Computed values

crystal & case & functional & calculated minimum direct band gap [eV] & experiment \\
\hline
rutile-type silicon dioxide & (001) surface, d$_{slab}$ = 4.0 Å & DFT-HSE06 & 4.154 & bulk SiO2 (P42/mnm): optical gap = 8.75 eV (single crystal, 290 K, optical absorption threshold) \\